First-principles data

Compound	Symmetry	Case	Functional	Remark	ω_max(Γ) [cm-1]	experimental value
LaCo2SiAs	I4mm	-	PET-OMat-S (machine-learned potential)	without LO-TO splitting	365	-
Ta₄W₃	I4/mmm, no. 139	-	EAM (force field)	without LO-TO splitting	175	-
magnesium monoxide	P3m1, no. 156	applied [1-100]–[11-20] shear of +1.2%	PBEsol	without LO-TO splitting	660	unstrained MgO (rocksalt, Fm-3m): highest zone-centre phonon = 396.5 cm⁻¹ (single crystal, 295 K, infrared reflectance)
MgCdZn₂O₄	I-4m2, no. 119	-	PBEsol	without LO-TO splitting	508	-